Computed values

1. orthorhombic manganese sesquioxide (space group Ibca): r²SCAN formation energy -2.07 eV/atom [experiment: Mn2O3 (phase not stated): formation enthalpy = -957.3 kJ/mol (298 K)]
2. orthorhombic TbTiTaO6 (space group Pmn2_1): HSE (remark: 4f levels left out) theoretical band gap 4.73 eV
3. orthorhombic tin monoselenide (space group Pnma): HSE06+D3 theoretical minimum direct energy gap 0.91 eV, theoretical Eg^SOC 0.79 eV, ρ 6.51 g/cm³, energy above the convex hull of competing phases -120 meV atom⁻¹ [experiment: smallest direct gap = 1.06 eV (orthorhombic layered, single crystal, 300 K, spectroscopic ellipsometry), band gap = 0.88 eV (B29), density = 6.18 g/cm³ (orthorhombic)]
4. rhombohedral Sb8S3 (space group R-3m): r2SCAN+rVV10 volume per atom 27.8 Å^3/atom
5. cubic Y12Ni6Sb (space group Im-3): r²SCAN (remark: the magnetic order is undecided) net magnetic moment μ 0.06 μB per atom
6. monoclinic Na2SrMnV2O8 (space group P2_1/c): r2SCAN+U ρ 3.78 g/cm³, energy above the convex hull of competing phases -14 meV atom⁻¹
7. orthorhombic yttrium manganite: r²SCAN frequency of the lowest Γ-point optical mode 101 cm⁻¹
8. (111) tetragonal Mg3CuAu4 surface (space group P4/mmm): r²SCAN surface energy σ 1.02 J m-2
9. Co2Al3 (space group I4/mmm): r2SCAN+rVV10 modulus of elasticity in shear 103 GPa, modulus of elasticity in tension 255 GPa
10. tetragonal Mg3Zn12SnSe16 (space group I-4m2): r2SCANh formation energy -0.94 eV/atom
11. orthorhombic LiNi2O4 (space group Imma): r2SCAN+U+rVV10 largest site-resolved magnetic moment 0.95 Bohr magnetons, spontaneous magnetization 0.18 T, energy by which FM order is favored over the best competing order 3 meV per magnetic atom
12. (100) monoclinic Mo6Fe3NiN2 surface (space group P2_1): PET-MAD, on structures that it relaxed and DFT didn't (remark: on (100), with the saddle 0.88 eV below the gas) activation energy for dissociative chemisorption of NH3(g) (ML potential energies and geometries) 0.00 eV
13. X1-Tb2SiO5: r²SCAN modulus of elasticity in shear 62 GPa, modulus of elasticity in tension 164 GPa
14. rhombohedral CsHf2(AsO4)3 (space group R-3c): DD-r2SCANH with spin-orbit coupling theoretical band gap 8.38 eV
15. (11-20) trigonal ZrTaN surface (space group P3m1): r²SCAN surface energy σ 2.56 J m-2
16. trigonal yttrium fluoride (space group P-3c1): r2SCAN+U, at the ground state's structure estimated energy separation from the Ce³⁺ 5d state to the conduction band minimum 1.32 eV
17. triclinic Sr7Cu16GaO24 (space group P1): r2SCAN+U ρ 5.55 g/cm³
18. (110) orthorhombic trinickel boride surface (space group Pnma), without spin polarization: r²SCAN surface energy σ 2.57 J m-2
19. (01-13) trigonal AgSn2Te3 surface (space group P-3m1): r2SCAN+rVV10 work function φ 4.80 eV
20. TlYP2Se6 (space group P21): r²SCAN formation energy -0.77 eV/atom
21. cobaltite (cobalt sulfarsenide), (010) surface plane: RPBE (remark: on (010), C next to Co, O to S) RPBE energy barrier for dissociative chemisorption of CO2(g) 2.767 eV, final-state energy EFS for CO2 dissociation (adjacent fragments, RPBE) 1.29 eV, RPBE transition-state energy for CO2 dissociation 2.77 eV
22. triclinic Hg3Cd8RuSe12 (space group P1): r2SCAN+rVV10 volume per atom 28.3 Å^3/atom
23. (010) monazite-type lanthanum arsenate surface (space group P2_1/c): r²SCAN surface energy σ 0.63 J m-2
24. rhombohedral BiScS3 (space group R3c): G0W0@r2SCAN theoretical Eg (G0W0) 2.65 eV